DFT results

Task: estimate the rev-vdW-DF2 result for rhombohedral platinum tribromide (PtBr3) (R-3).
Answer: cell volume per atom 27.5 Å^3/atom
Experiment gives it a volume of 27.06 Å³/atom (diffraction).

Task: estimate the rev-vdW-DF2 result for orthorhombic Nb2P5 (Pnma).
Answer: cell volume per atom 16.0 Å^3/atom

Q: What does rev-vdW-DF2 give for VP4 (C2/c)?
A: The cell volume per atom is 15.8 Å^3/atom.

Task: estimate the rev-vdW-DF2 result for monoclinic platinum triiodide (PtI3) (C2/c).
Answer: cell volume per atom 33.6 Å^3/atom

Q: What does rev-vdW-DF2 give for fcc rhodium?
A: The cell volume per atom is 13.8 Å^3/atom.
Measurements on Rh (Fm-3m) find a volume of 13.75 Å³/atom (diffraction).

Task: estimate the rev-vdW-DF2 result for NbO2 (I41/a).
Answer: cell volume per atom 11.7 Å^3/atom

Q: What does rev-vdW-DF2 give for monoclinic W17O47 (P2/m) (remark: open d shells are described poorly without a U)?
A: The cell volume per atom is 13.6 Å^3/atom.
As measured, it has a volume of 13.41 Å³/atom (diffraction).

Task: estimate the rev-vdW-DF2 result for WOCl4 (I4) (remark: has imaginary modes).
Answer: cell volume per atom 23.7 Å^3/atom
Measurements on it find a volume of 23.94 Å³/atom (diffraction).

Task: estimate the rev-vdW-DF2 result for hexagonal Al5Mo (P6_322).
Answer: cell volume per atom 15.4 Å^3/atom
In the lab, it shows a volume of 15.43 Å³/atom (diffraction).

Task: estimate the rev-vdW-DF2 result for V3P (P42/n).
Answer: cell volume per atom 12.7 Å^3/atom

Task: estimate the rev-vdW-DF2 result for monoclinic Al9Rh2 (P2_1/c).
Answer: cell volume per atom 16.2 Å^3/atom
When it is measured, the volume is 16.11 Å³/atom (diffraction).

Q: What does rev-vdW-DF2 give for tolbachite (copper(II) chloride) (remark: open d shells are described poorly without a U)?
A: The cell volume per atom is 22.0 Å^3/atom.
When it is measured, the volume is 21.92 Å³/atom (diffraction).

Q: What does rev-vdW-DF2 give for monoclinic Al3Mo (C2/m)?
A: The cell volume per atom is 15.2 Å^3/atom.
Measurements on Al3Mo (Cm) find a volume of 15.11 Å³/atom (diffraction).

Task: estimate the rev-vdW-DF2 result for NbCl4 (C2/m).
Answer: cell volume per atom 24.7 Å^3/atom
Experimentally, it has a volume of 24.57 Å³/atom (diffraction).

Q: What does rev-vdW-DF2 give for A15 AlV3 (remark: has imaginary modes)?
A: The cell volume per atom is 13.6 Å^3/atom.

Task: estimate the rev-vdW-DF2 result for hexagonal Ni5P2 (P6_3cm) (remark: has imaginary modes).
Answer: cell volume per atom 10.8 Å^3/atom

Q: What does rev-vdW-DF2 give for rock-salt ZrC (Fm-3m)?
A: The cell volume per atom is 12.9 Å^3/atom.
As measured, ZrC (Fm-3m) has a volume of 12.98 Å³/atom (298 K, diffraction).

Task: estimate the rev-vdW-DF2 result for D022 vanadium trialuminide.
Answer: cell volume per atom 14.6 Å^3/atom

Q: What does rev-vdW-DF2 give for rutile-type rhodium dioxide (remark: open d shells are described poorly without a U)?
A: The cell volume per atom is 10.5 Å^3/atom.

Q: What does rev-vdW-DF2 give for monoclinic cobalt(II) iodide (CoI2) (C2/m) (remark: open d shells are described poorly without a U)?
A: The cell volume per atom is 27.7 Å^3/atom.

Q: What does rev-vdW-DF2 give for alpha-Ta5Si3 (I4/mcm)?
A: The cell volume per atom is 15.9 Å^3/atom.
When Ta5Si3 (I4/mcm) is measured, the volume is 15.44 Å³/atom (diffraction).

Q: What does RPBE give for cubic copper (Cu) (Fm-3m)?
A: The cell volume per atom is 12.4 Å^3/atom.
As measured, it has a volume of 11.81 Å³/atom (diffraction).

Task: estimate the rev-vdW-DF2 result for Zr3O (R-3c).
Answer: cell volume per atom 17.8 Å^3/atom
When it is measured, the volume is 17.83 Å³/atom (diffraction).

Task: estimate the rev-vdW-DF2 result for cubic titanium difluoride (TiF2) (Fm-3m) (remark: open d shells are described poorly without a U).
Answer: cell volume per atom 11.4 Å^3/atom
In experiments on TiF2 (Fm-3m), the volume is 11.42 Å³/atom (diffraction).